Simulation summary

Crystal & Space group & System & Method & Remark & Result & experimental value \\
\hline
cubic VIr$_3$ & Pm$\bar{3}$m, no. 221 & - & DFT-PBEsol & - & density of states within about 0.2 eV of the Fermi level 0.553 states/eV per atom; mean Fermi velocity 4.734 10⁵ m/s & - \\
Heusler GdPd$_2$In & - & - & PET-OMat-S (machine-learned potential) & - & volume 20.1 Å³/atom & volume 19.27 Å³/atom (diffraction) \\
monoclinic CASN & P2$_1$, no. 4 & - & vdW-DF-cx & - & mean electron effective mass 1.13 m_e & - \\
trigonal InGa$_5$Bi$_6$ & P3m1, no. 156 & -2% isotropic strain within the (0001) plane & DFT-PBEsol & doubtful & energy relative to the unstrained cell 6.482 meV/atom & - \\
trigonal HfSn$_3$S$_3$Se$_5$ & P3m1, no. 156 & uniaxial [11$\bar{2}$0] strain of +1% & DFT (LDA) & - & volume 23.5 Å³/atom & - \\
tetragonal TaTiGe & I4/mmm, no. 139 & - & MS-PBEl & - & density of states within about 0.2 eV of the Fermi level 0.540 states/eV per atom & - \\
monoclinic BaSr$_4$N$_2$Te$_2$ & C2/m, no. 12 & - & DFT-PBEsol & doubtful & hole mass (harmonic mean over directions) 1.589 m_e & - \\
AgF3 & R-3c & - & vdW-DF3-opt1 & doubtful: it relaxed to a cell whose proportions differ from the given one's by over 8% & volume 14.8 Å³/atom & - \\
Sn3Ge2Si3 & P3m1 & at 0.5 GPa & GFN1-xTB (tight binding) & - & volume 26.1 Å³/atom & - \\
tetragonal ScRhAu$_2$ & P4/mmm, no. 123 & - & DFT (r2SCAN) & - & lattice constant a 3.956 Å; lattice constant c 4.225 Å; density 13.60 g/cm³; mean distance to the nearest neighbour 2.798 Å; shortest distance from Au to its first shell of neighbours 2.798 Å; longest distance from Au to its first shell of neighbours 2.894 Å & - \\
cubic RuCuIr$_2$ & Fm$\bar{3}$m, no. 225 & - & SCAN & doubtful & volume 13.3 Å³/atom & - \\
ZrNb2MoS8 & P3m1 & - & vdW-DF-cx & - & calculated band gap 0.00 eV & - \\
cubic Mn$_2$IrSn & F$\bar{4}$3m, no. 216 & - & DFT (r2SCAN) & not the ground state & volume 16.1 Å³/atom & - \\
tetragonal ordered MgGe$_{0.5}$Si$_{0.5}$As$_2$ & I$\bar{4}$, no. 82 & - & SevenNet-l3i5 (machine-learned potential) & - & volume 24.9 Å³/atom & - \\
tetragonal ZnPd$_3$ & I4/mmm, no. 139 & - & DFT-PBEsol & - & volume 14.2 Å³/atom & - \\
tetragonal YHfInAl & P4mm, no. 99 & - & DFT-PBEsol & - & volume 21.4 Å³/atom & - \\